NiS [Pm-3m]; a learned potential, quasi-harmonic to first order, on a structure that the potential relaxed and DFT didn't; linear thermal expansion coefficient α_c at 300 K calculated with a machine learning interatomic potential: 9.8 ×10⁻⁶ K⁻¹; vs measured: NiS (R3m): linear thermal expansion coefficient = 14.5 10⁻⁶/K (295 K)